DD-r2SCANH with spin-orbit coupling gives K4Mo3O10(OH)2 (P1, #1) a calculated E_gap of 7.73 eV.

r2SCAN predicts that a (110)-oriented Ir3Ge7-type molybdenum antimonide surface has a surface energy γ of 0.99 J m⁻².

r2SCAN gives Zn3(PO4)2 (P-1) an E_b (hydrogenic donor) of 76.03 meV, an effective Bohr radius of a hydrogenic donor of 8.8 Å and a total (electronic + ionic) dielectric constant ε_0 for screening of a point charge of 11.5.

r2SCAN gives PdAg2S (Cmcm, #63) a magnetic moment of 0.00 Bohr magnetons per atom.

VASP (PBEsol) predicts that a crystal of WSe2 grown at anion share 0.5 and a temperature of 600 °C, with arsenic doping of 10^18 per cm³ (remark: an upper limit) has a decimal logarithm of the compensation charge density in cm⁻³ of 12.

NEVPT2 predicts that clinopyroxene NaScGe2O6 has a position of the Cr³⁺ ⁴T_2 absorption band of 1.87 eV and an energy of the ⁴T1(F) ligand-field band of trivalent chromium of 2.85 eV.

r2SCAN+rVV10 predicts that CsICl2 (R-3m) has a volume of 34.3 Å^3/atom. In the lab, it shows a volume of 35.27 Å³/atom (diffraction).

r2SCAN predicts that BaRh (P6_3/mmc, #194) has a surface energy of the most stable facet and termination of 0.45 J m⁻².